HSE06@PBE gives ellisite (AsS3Tl3) a calculated bandgap of 1.65 eV. MACE-MPA-0 (machine-learned potential) gives Cu2CdZnO4 in Pm an incompressibility of 108 GPa. r²SCAN predicts that CuMnO2 in P-1, no. 2 has an average electron effective mass of 1.01 mₑ. GGA-PBEsol gives zinc-blende HgSe in F-43m (+4.5% biaxial strain in the (001) plane, other dimensions held) (remark: without LO-TO splitting) a top zone-centre optical mode of 99 cm⁻¹. Experiment gives unstrained HgSe (F-43m) a highest zone-centre phonon of 132 cm⁻¹ (far-infrared reflectivity). r²SCAN predicts that MgO6Sn5 in Cm, no. 8 (10 GPa) (remark: doubtful: the gap is so narrow that the bands may be crossed or inverted) has a calculated minimum direct energy gap of 0.645 eV. GGA-PBEsol gives Hg2Mg3S4Se in R3m, no. 160 (remark: doubtful: the gap is so narrow that the bands may be inverted) an average electron effective mass of 0.08 mₑ. LDA gives C4Ta3Ti in Pmmm, no. 47 (lattice fixed to that of ZrTa3C4) (remark: doubtful: the k-mesh, or the interpolation on it, may be too coarse) a D(E_F) of 0.387 states/eV per atom. rev-vdW-DF2 predicts that tetragonal F4PbSn has a formation energy of -2.41 eV per atom. r2SCAN+D3(BJ)-ATM predicts that a 2D sheet of Te4TiZr (isotropic in-plane strain of -1.2%) has an E_vac − E_F of 4.93 eV. GW (G₀W₀@PBE) predicts that wurtzite CSi ((0001) plane strained biaxially by +1.5%, remaining dimensions unchanged) has a calculated minimum direct energy gap of 4.758 eV. Measurements on unstrained CSi (3C, F-43m) find a smallest direct gap of 6.0 eV (298 K). r²SCAN predicts that TiHfCN in Cm has a DOS near E_F (about ±0.4 eV) of 0.268 states/eV per atom. PBE+U predicts that CoF12K4Ni3 in Im-3m, no. 229 has a V/N of 13.6 Å^3/atom. MACE-MPA-0 (machine-learned potential) predicts that ilmenite AgO3Sb has a formation energy of -1.17 eV per atom. GGA-PBE predicts that O7Sc2Sn2 in Fd-3m, no. 227 (remark: doubtful: it includes the strain energy of another functional's geometry) has a formation energy of -2.33 eV per atom. PET-OMat-S (machine-learned potential) gives AgBiCuSn in P3m1, no. 156 (remark: without LO-TO splitting) a top zone-centre optical mode of 173 cm⁻¹. CHGNet 0.3.0 (machine-learned potential) gives rock-salt PbTe (-1.5% [111] uniaxial strain) a V/N of 35.4 Å^3/atom. Measurements on unstrained PbTe (Fm-3m) find a volume of 33.90 Å³/atom (diffraction). MACE-MPA-0 (machine-learned potential) predicts that AlCu2InO4 in P2/m has an incompressibility of 139 GPa. SevenNet-0 (machine-learned potential) gives RuPdAl2 in P4/mmm a C44 of 58.99 GPa, a Voigt-Reuss-Hill Poisson ratio ν_VRH of 0.370, a speed of sound (longitudinal, polycrystalline) of 5.553 km s⁻¹, a polycrystalline transverse sound velocity of 2.524 km s⁻¹ and a Debye temperature from elastic wave velocities of 351.7 K. r2SCAN+D3(BJ) gives AlGa2In3P6 in C2, no. 5 a V/N of 22.6 Å^3/atom. MACE-MPA-0 (machine-learned potential) gives In2NbO8Ta in I-4m2, no. 119 a softest optical mode frequency at q = 0 (negative if unstable) of -59.44 cm⁻¹. GGA-PBEsol gives H8Li3N4Tl in I-4, no. 82 an average electron effective mass of 1.29 mₑ. GFN1-xTB (tight binding) predicts that Ga2AlPAs2 in Imm2 has a shear modulus (VRH average) of 32.63 GPa and a VRH-averaged elastic modulus E of 82.96 GPa. GGA-PBE predicts that rock-salt CNb has a DOS near E_F (about ±0.2 eV) of 0.359 states/eV per atom, a Fermi velocity averaged over the Fermi surface of 8.233 10⁵ m/s, an unscreened plasma energy averaged over polarisation directions of 7.585 eV and an orientationally averaged ρλ figure of merit of 7.060 10⁻¹⁶ Ω m². HSE gives a 2D sheet of Ga2SSe (remark: doubtful) a conduction band minimum below the vacuum level of 3.75 eV. r²SCAN predicts that ScCu3In2O6 in C2/m (+1.5% uniaxial strain along [010]) has a calculated bandgap of 1.22 eV. GGA-PBEsol predicts that Mg2CdZn3O6 in Cm (-0.75% uniaxial strain along [001]) (remark: doubtful: two programs disagree under PBEsol) has a directionally averaged hole effective mass (harmonic mean) of 0.777 mₑ. r²SCAN predicts that defect chalcopyrite CdGa2Se4 (-1% (001) biaxial strain) has a strain perpendicular to the (001) plane of 1.195 %. r²SCAN predicts that CoSi2 in I4/mmm (at 4 GPa) has a DOS near E_F (about ±0.2 eV) of 0.277 states/eV per atom and a Fermi velocity averaged over the Fermi surface of 7.033 10⁵ m/s. r2SCAN+D3(BJ) predicts that HI2Na3 in P4/mmm, no. 123 has a directionally averaged hole effective mass (harmonic mean) of 1.392 mₑ. SevenNet-0 (machine-learned potential) gives MnNi6Pt in Fm-3m, no. 225 (-1.2% (111) biaxial strain) a V/N of 11.5 Å^3/atom. GGA-PBEsol predicts that Au2P2Pb in Cmcm, no. 63 (-0.75% (001) biaxial strain) has a maximum first-shell Pb–neighbour separation r_max of 3.248 Å and a strain perpendicular to the (001) plane of 0.457 %. GGA-PBEsol gives Ga5N6Sc in R3, no. 146 a Debye temperature from elastic wave velocities of 563.1 K.